Computed values

| crystal | space group | case | theory | remark | result | measured |
|---|---|---|---|---|---|---|
| Ta4CN | P312 | - | DFT-PBEsol | - | formation energy per atom -0.88 eV atom⁻¹ | - |
| orthorhombic BiNbO₄ (bismuth niobate) | Cmmm, orthorhombic | - | MACE-MPA-0 (machine-learned potential) | - | isotropic shear modulus μ (Hill approximation) 57.59 GPa; polycrystalline Young's modulus (Hill) 154.1 GPa; Voigt-Reuss-Hill Poisson ratio ν_VRH 0.338; vL (polycrystal) 5.841 km s⁻¹; speed of sound (shear waves, polycrystal) 2.892 km s⁻¹; Debye temperature from elastic wave velocities 394.4 K | - |
| orthorhombic Mn₂Co₃Ni₃ | Pmm2, orthorhombic | [100]–[001] shear strain: +4.5% | PET-OMat-S (machine-learned potential) | - | energy relative to the unstrained structure 9.136 meV atom⁻¹; τ 5.833 GPa | - |
| monoclinic MoTiSe₃Te | P2₁/m, monoclinic | with the lattice vectors of HfTiSe₃Te | rev-vdW-DF2 | - | calculated VBM–CBM gap 0.00 eV | - |
| tetragonal BiRuO₃ | P4mm, tetragonal | - | AM05 | - | near-Fermi-level density of states (DOS, window half-width ≈ 0.4 eV) 0.549 states/eV per atom | - |
| orthorhombic ThAl | Cmcm, orthorhombic | [100] axis strained uniaxially by +2.4% | AM05 | - | average volume per atom 26.1 Å³ per atom | - |
| cubic CsPbF3 | Pm-3m | -0.75% biaxial strain in the (001) plane | PBE+D3 | - | energy relative to the unstrained structure 0.814 meV atom⁻¹; mean in-plane normal stress in the tension-positive convention -0.762 GPa | - |
| cubic Ta (tantalum) | Im-3m, cubic | - | DFT-PBE | - | average volume per atom 18.2 Å³ per atom | volume = 18.01 Å³/atom (diffraction) |
| tetragonal BaSr₂Ru₃O₉ | P4/mmm, tetragonal | [100] axis strained uniaxially by -2% | MACE-MPA-0 (machine-learned potential) | - | energy relative to the unstrained structure 2.213 meV atom⁻¹; uniaxial stress (tension positive) -2.748 GPa | - |
| hexagonal HfTi₅N₆ | P-6m2, hexagonal | with the lattice vectors of HfZr₅N₆ | PW91 | - | near-Fermi-level density of states (DOS, window half-width ≈ 0.4 eV) 0.494 states/eV per atom | - |
| hexagonal Mn₄InO₈ | P6₃mc, hexagonal | - | PBE+U | - | magnetic moment per atom 1.15 Bohr magnetons per atom | - |
| rhombohedral AgBiF₄ | R-3m, rhombohedral | with the lattice vectors of NaBiF₄ | r2SCAN+D3(BJ) | doubtful | direction-averaged hole mass mh (harmonic mean) 3.369 m_0 | - |
| PbSi5C5Sn | Pm | - | SevenNet-l3i5 (machine-learned potential) | - | minimum optical phonon frequency ω_min at the Γ point (imaginary modes negative) -33.67 cm-1 | - |
| tetragonal Sr₂PtSeO₆ | I4/m, tetragonal | - | MACE-MPA-0 (machine-learned potential) | - | formation energy per atom -1.64 eV atom⁻¹ | - |
| tetragonal YBiV₂O₈ | I-4m2, tetragonal | ε_biax = +3% in the (110) plane | GW (G0W0 from PBEsol) | - | calculated Eg^dir 4.654 eV | unstrained Bi0.5Y0.5VO4 (alloy, I41/amd): band gap = 2.7 eV (diffuse reflectance onset) |
| orthorhombic AgAsS | Pnma, orthorhombic | with the lattice vectors of CuAsS | DFT-PBE | doubtful: the gap is so narrow that the bands may be crossed or inverted | calculated VBM–CBM gap 0.06 eV | - |
| tetragonal PbVGe₂ | P4/mmm, tetragonal | - | PET-OMat-S (machine-learned potential) | - | formation energy per atom 0.50 eV atom⁻¹ | - |
| 1T-iridium ditelluride | - | +1.5% (11-20) biaxial strain, out-of-plane dimension fixed | rev-vdW-DF2 | - | near-Fermi-level density of states (DOS, window half-width ≈ 0.2 eV) 0.685 states/eV per atom; avg. Fermi velocity vF 4.695 10⁵ m/s; energy relative to the unstrained structure 4.156 meV atom⁻¹; mean in-plane normal stress in the tension-positive convention 1.619 GPa | - |
| Fe6CoNi | P4/mmm | - | EAM (force field) | - | average volume per atom 11.6 Å³ per atom | - |
| trigonal MgGeN₂ (magnesium germanium nitride) | P3m1, trigonal | - | DFT-PBE | - | average volume per atom 12.3 Å³ per atom | - |
| monoclinic Mo₂CoNi | P2/m, monoclinic | with the lattice vectors of Fe₂CoNi | DFT-PBE | - | near-Fermi-level density of states (DOS, window half-width ≈ 0.2 eV) 1.074 states/eV per atom; avg. Fermi velocity vF 3.009 10⁵ m/s | - |
| monoclinic NiCu₇ | C2/m, monoclinic | - | DFT (LDA) | - | formation energy per atom 0.00 eV atom⁻¹ | - |
| trigonal W₂SSe₃ | P-3m1, trigonal | pressure: 0.5 GPa | PBE+D3(BJ) | - | calculated VBM–CBM gap 0.59 eV | - |
| monoclinic GeSi₂N₄ | Pm, monoclinic | [010] axis strained uniaxially by +1.5% | HSE06@PBE | - | calculated VBM–CBM gap 5.01 eV | - |